Calculated properties

Nb6Si2O11 (P-3m1) by r²SCAN → atomic volume 11 Å^3/atom
monoclinic WReON<sub>3</sub>H<sub>2</sub> (No. 6) by r²SCAN+rVV10 → atomic volume 9 Å^3/atom
rhombohedral Bi<sub>13</sub>O<sub>20</sub> (No. 146) by r²SCAN → atomic volume 17 Å^3/atom; vs lab value: Bi13O20 (I23): volume = 16.32 Å³/atom (diffraction)
rhombohedral CsHf<sub>2</sub>Zr<sub>2</sub>N<sub>5</sub> (No. 166) by r²SCAN+rVV10 → atomic volume 14 Å^3/atom
rhombohedral NiGaSb (No. 166) by r²SCAN → atomic volume 18 Å^3/atom
rhombohedral Tb<sub>2</sub>Te<sub>2</sub>S (No. 166) by HSE06+D3 → atomic volume 29 Å^3/atom
CuTe (P-3m1) by r²SCAN → atomic volume 25 Å^3/atom; vs lab value: CuTe (Pmmn): volume = 22.45 Å³/atom (diffraction)
half-Heusler TiIrSb by r²SCAN+rVV10 → atomic volume 19 Å^3/atom
triclinic Sn<sub>2</sub>GeF<sub>6</sub> (No. 2) by r²SCAN → atomic volume 18 Å^3/atom
trigonal MgScZrN<sub>3</sub> (No. 151) by r²SCAN → atomic volume 11 Å^3/atom
orthorhombic OsInGa<sub>2</sub> (No. 31) by r²SCAN+rVV10 → atomic volume 19 Å^3/atom
monoclinic Ba<sub>2</sub>PaAs<sub>3</sub> (No. 12) by r²SCAN+rVV10 → atomic volume 32 Å^3/atom